PBEsol run on wurtzite Al0.67Sc0.33N with Si on 8.33% of the cation sites and C on 8.33% of the anion sites, stress-free, one quasi-random Al28Sc16Si4C4N44 cell (remark: not checked against measurements) finished: unit-cell parameter a = 3.275 Å, c-axis lattice parameter = 4.931 Å
LDA run on Sc-doped wurtzite AlN with Sc on 8.33% of cation sites, (0001) film at -1% biaxial strain, one quasi-random Al44Sc4N48 cell (remark: not checked against measurements) finished: unit-cell parameter a = 3.094 Å, c-axis lattice parameter = 4.989 Å
PBEsol run on HfO2:(Y,Nb) in the polar Pca2₁ phase, on 12.5% and 12.5% of cation sites respectively, stress-free, one quasi-random Hf24Y4Nb4O64 cell (remark: not checked against measurements) finished: unit-cell parameter a = 5.245 Å, b-axis lattice parameter = 5.038 Å, c-axis lattice parameter = 5.066 Å
r²SCAN+rVV10 run on wz-Al0.75Sc0.25N:Mg,Si with 8.33% Mg and 8.33% Si as percentages of all cation sites, stress-free, one quasi-random Al28Sc12Si4Mg4N48 cell (remark: not checked against measurements) finished: unit-cell parameter a = 3.230 Å, c-axis lattice parameter = 4.987 Å
r²SCAN run on TaN (space group P-6m2), WC-type structure, under a constant hydrostatic tension of 2 GPa finished: a-axis lattice constant = 2.942 Å, c-axis lattice parameter = 2.889 Å
r²SCAN run on Li3Au (space group Fm-3m, cubic) (remark: the lattice has imaginary phonons at 295 K in one or more functionals) finished: a-axis lattice constant = 6.257 Å; vs lab value: a = 6.302 Å (Fe3Al type (D0_3))
r²SCAN run on polar orthorhombic (Pca2_1) ZrO2, Gd on 3.12% of cation sites, Sc on 3.12% of cation sites, compensating O vacancies on 1.56% of O sites, stress-free, one quasi-random Zr30GdScO63 cell (remark: not checked against measurements) finished: unit-cell parameter a = 5.288 Å, b-axis lattice parameter = 5.085 Å, c-axis lattice parameter = 5.120 Å
HSE06 run on polar orthorhombic (Pca21) Hf0.5Zr0.5O2 with Sb on 18.8% of the cation sites and compensating vacancies on 4.69% of the O sites, stress-free, one quasi-random Hf13Zr13Sb6O61 cell (remark: not checked against measurements) finished: unit-cell parameter a = 5.344 Å, b-axis lattice parameter = 5.093 Å, c-axis lattice parameter = 5.135 Å
r²SCAN run on AlN in the NaCl (B1) structure containing 25% calcium and 25% hafnium on the metal sites, stress-free, one quasi-random Al24Ca12Hf12N48 cell (remark: not checked against measurements) finished: unit-cell parameter a = 4.457 Å
r²SCAN run on CrB-type VB (space group Cmcm, orthorhombic) finished: a-axis lattice constant = 3.0302 Å, unit-cell parameter b = 8.0028 Å, c-axis lattice parameter = 2.9571 Å; vs lab value: a = 3.1, b = 8.17, c = 2.98 Å (diffraction, on the paper's own axes)
HSE06 run on wz-AlN:Li,Hf with 8.33% Li and 16.7% Hf as percentages of all cation sites, stress-free, one quasi-random Al36Hf8Li4N48 cell (remark: not checked against measurements) finished: unit-cell parameter a = 3.212 Å, c-axis lattice parameter = 4.987 Å
LDA run on cubic (B1) Al0.67Sc0.33N with 18.8% Ca on the cation sublattice and 6.25% compensating vacancies on the N sublattice, stress-free, one quasi-random Al23Sc16Ca9N45 cell (remark: not checked against measurements) finished: unit-cell parameter a = 4.391 Å
r²SCAN+rVV10 run on rutile TiO2 with 1 Sr for Ti and 1 O vacancy in 8 formula units, lowest arrangement found, stress-free, space group Cm, the ideal rutile cell's axes a ≤ b (remark: not checked against measurements) finished: cell parameter a = 4.918 Å, unit cell parameter b = 4.918 Å, c-axis lattice constant = 3.004 Å, V_f.u. = 35.78 Å3, maximum absolute deviation of the lattice angles α, β, γ from 90° = 9.8 deg
PBEsol run on zb-AlN:Y with Y on 50% of cation sites, stress-free, one quasi-random Al24Y24N48 cell (remark: not checked against measurements) finished: unit-cell parameter a = 4.789 Å
PBEsol run on polar orthorhombic (Pca21) ZrO2 with Mg on 3.12% of the cation sites and Mo on 3.12% of the cation sites, stress-free, one quasi-random Zr30MgMoO64 cell (remark: not checked against measurements) finished: unit-cell parameter a = 5.252 Å, b-axis lattice parameter = 5.042 Å, c-axis lattice parameter = 5.066 Å
r²SCAN run on YZnAl (space group P63/mmc, hexagonal) finished: a-axis lattice constant = 4.438 Å, c-axis lattice parameter = 7.271 Å
r²SCAN+rVV10 run on wurtzite GaN with In on 4.17% of the cation sites, stress-free, one quasi-random Ga46In2N48 cell (remark: not checked against measurements) finished: unit-cell parameter a = 3.192 Å, c-axis lattice parameter = 5.196 Å
HSE06 run on wz-Al0.67Sc0.33N:Mg,Hf with 8.33% Mg and 8.33% Hf as percentages of all cation sites, stress-free, one quasi-random Al24Sc16Hf4Mg4N48 cell (remark: not checked against measurements) finished: unit-cell parameter a = 3.355 Å, c-axis lattice parameter = 4.926 Å
PBEsol run on polar orthorhombic (Pca21) Hf0.5Zr0.5O2 with Y on 6.25% of the cation sites and compensating vacancies on 1.56% of the O sites, (001) film at +2% biaxial strain, one quasi-random Hf15Zr15Y2O63 cell (remark: not checked against measurements) finished: unit-cell parameter a = 5.358 Å, b-axis lattice parameter = 5.151 Å, c-axis lattice parameter = 5.023 Å
r²SCAN run on polar orthorhombic (Pca21) HfO2 with Gd on 6.25% of the cation sites and compensating vacancies on 1.56% of the O sites, (111) film at -3% biaxial strain, one quasi-random Hf30Gd2O63 cell (remark: not checked against measurements) finished: unit-cell parameter a = 5.194 Å, b-axis lattice parameter = 5.002 Å, c-axis lattice parameter = 5.061 Å
LDA run on h-BN-like GaN with 8.33% Gd substitution on the cation sublattice, layers constrained to be planar, clamped to the wurtzite phase's (0001) plane at -3% biaxial strain, one quasi-random Ga44Gd4N48 cell (remark: not checked against measurements) finished: unit-cell parameter a = 3.113 Å, c-axis lattice parameter = 5.986 Å
LDA run on polar orthorhombic (Pca21) ZrO2 with Y on 6.25% of the cation sites and compensating vacancies on 1.56% of the O sites, (001) film at +2% biaxial strain, one quasi-random Zr30Y2O63 cell (remark: not checked against measurements) finished: unit-cell parameter a = 5.325 Å, b-axis lattice parameter = 5.132 Å, c-axis lattice parameter = 4.992 Å
PBEsol run on rutile-type TiO2–SnO2 superlattice with (001) interfaces, 3 and 3 cation planes in turn, stress-free, space group Amm2, the ideal rutile cell's axes a ≤ b (remark: not checked against measurements) finished: cell parameter a = 4.681 Å, unit cell parameter b = 4.681 Å, c-axis lattice constant = 3.092 Å, V_f.u. = 33.87 Å3, maximum absolute deviation of the lattice angles α, β, γ from 90° = 0.3 deg
r²SCAN run on random bcc Mo0.75Ta0.25 alloy finished: a-axis lattice parameter = 3.185 Å, Mo-Mo bond length (average) = 2.748 Å, average Mo-Ta nearest-neighbor distance = 2.766 Å, Ta-Ta bond length (average) = 2.815 Å